Simulation summary

YIrGe(110) surface (Pnma, No. 62), 3.6 Å thick film
functional: PBEsol
calculated band gap: 0.00 eV

Fe2CoPd3(110) surface (P4/mmm, No. 123), 3.7 Å thick film
functional: BLYP+SOC
calculated band gap: 0.00 eV

YFe4Ge2, slab cut parallel to the (100) plane, ≈7 Å thick, Ge → Sn substitution at the outermost Ge sites
functional: r²SCAN
calculated band gap: 0.00 eV

CaTaNO2 (Pmc2_1, No. 26)
functional: LDA
calculated band gap: 1.48 eV
experiment: CaTaNO2 (orthorhombic perovskite, Pnma): band gap 2.4 eV (powder, diffuse reflectance)